Calculated properties

At the hybrid DFT (HSE06) level, Lu2Pm4O9 [C2/m] (remark: 4f levels left out) shows a calculated smallest direct band-gap energy E_g,dir of 5.24 eV. At the r²SCAN+U level, MnVB2O6 [P-1] shows a calculated smallest direct band-gap energy E_g,dir of 0.96 eV. At the hybrid DFT (HSE06) level, KAlH4 (potassium tetrahydroaluminate) [I41/amd] shows a calculated smallest direct band-gap energy E_g,dir of 6.60 eV. At the hybrid DFT (HSE06) level, LuTeBr [Pmmn] shows a calculated smallest direct band-gap energy E_g,dir of 2.02 eV. According to r²SCANh, LiGaS2 (lithium gallium disulfide) [I-42d] has a calculated smallest direct band-gap energy E_g,dir of 4.29 eV, a mass per unit volume of 2.92 g/cm^3 and an energy above the convex hull of competing phases of -105 meV/atom. Experiment gives LiGaS2 (Pna21) a density of 2.94 g/cm³ (calculated X-ray density). Experiment gives LiGaS2 (orthorhombic Pna21) a band gap of 4.15 eV (single crystal, optical absorption). According to HSEsol, Mg3TeSe2 [R3m] has a calculated smallest direct band-gap energy E_g,dir of 2.51 eV and an energy above the convex hull of competing phases of 39 meV/atom. According to hybrid DFT (HSE06), Ba2In2O5 [Ima2] has a calculated smallest direct band-gap energy E_g,dir of 2.19 eV. In the lab, it shows an optical gap of 2.94 eV (at an unstated temperature, by diffuse reflectance spectroscopy, on a polycrystal). According to hybrid DFT (HSE06), CdPbOCl2 [P21/c] has a calculated smallest direct band-gap energy E_g,dir of 4.36 eV.